Q: What does PBEsol give for rock-salt CsF in Fm$\bar{3}$m?
A: The bulk elastic modulus is 26 GPa.
In the lab, it shows a bulk modulus of 23.5 GPa (rock-salt).

Task: estimate the LDA result for IrRh in P4/mmm.
Answer: bulk elastic modulus 365 GPa

Task: estimate the PBEsol result for ScInN2 in P4/mmm (+3.6% shear strain between [001] and [110]).
Answer: bulk elastic modulus 195 GPa

Task: estimate the r2SCAN result for TiWCo$_6$ in P$\bar{6}$m2.
Answer: bulk elastic modulus 275 GPa

Q: What does PET-MAD-S 1.6 (machine-learned potential) give for MoH$_2$ in Fm$\bar{3}$m?
A: The bulk elastic modulus is 200 GPa.

Task: estimate the PET-OMAD-S (machine-learned potential) result for MgCd2Se3 in P3m1.
Answer: bulk elastic modulus 49 GPa

Task: estimate the PET-OMAD-S (machine-learned potential) result for NbRu$_2$Al in P4/mmm.
Answer: bulk elastic modulus 222 GPa

Q: What does PET-OMAD-S (machine-learned potential) give for Ti in P6/mmm (at 6 GPa)?
A: The bulk elastic modulus is 131 GPa.
As measured, Ti (P6/mmm) has a bulk modulus of 107 GPa (equation of state from high pressure-temperature diffraction).